Ni2In-type CaH₂ (space group P6₃/mmc, No. 194), relaxed from P63/mmc / r²SCAN / calculated band gap: 1.13 eV
C₁₈H₁₆N₄O₂ (space group P-1, No. 2), at p = 6 GPa / rVV10 / calculated band gap: 1.35 eV
monoclinic Cu₂SiS₃ (space group Cc, No. 9), -1.5% equibiaxial strain in (001) / r²SCAN+D3(BJ)-ATM / calculated band gap: 1.65 eV; vs lab value: unstrained Cu2SiS3 (Cc): band gap = 2.56 eV (powder)
UNi2In (space group Fm-3m) / BEEF-vdW / calculated band gap: 0.00 eV; vs lab value: band gap = 0 eV (MnCu2Al type, a metal, no gap)
ordered Ag₂GeS₂Te₀.₅Se₀.₅ (space group Cm, No. 8) / GW (G0W0 from r²SCAN) / calculated band gap: 1.30 eV
UWB₄ (space group Cmmm, No. 65), +1% equibiaxial strain in (001) / HSE06 / calculated band gap: 0.00 eV
TaRhCo₂ (space group P4/mmm, No. 123), -3% equibiaxial strain in (100) / revTPSS / calculated band gap: 0.00 eV
CdInAsS (space group R3m) / B1WC / calculated band gap: 0.90 eV
Zr₂InN MAX phase, -0.8% equibiaxial strain in (0001) / HSE06 / calculated band gap: 0.00 eV
AlSe₂ (space group P-1, No. 2), in the unit cell of AlS₂ / TASK / calculated band gap: 1.25 eV
zircon-type LuVO₄, +3% equibiaxial strain in (001) / HSE06 / calculated band gap: 4.60 eV; vs lab value: unstrained LuVO4 (I41/amd): band gap = 3.8 eV (single crystal)
MgYNi₄ (space group F-43m, No. 216) / PBEsol+SOC / calculated band gap: 0.00 eV